How well do first-principles methods describe C7H6BrN3O (P-1)?

Volume. Calculations give 10.41 Å³/atom with r2SCAN+rVV10. Measurements give 11.09 Å³/atom (293 K, diffraction).